DFT results

trimanganese silicide (I4/mmm) / DFT (r2SCAN) / mean atomic volume 12.0 Å3/atom; vs observed: Mn3Si (Fm-3m): volume = 11.71 Å³/atom (diffraction)
AgHg2InS4 (Cm) / DFT (r2SCAN) / mean atomic volume 25.4 Å3/atom
HgOs3O9 (P6/mmm) / DFT (r2SCAN) / mean atomic volume 13.1 Å3/atom
spinel monocalcium ferrite / DFT (r2SCAN) / mean atomic volume 12.1 Å3/atom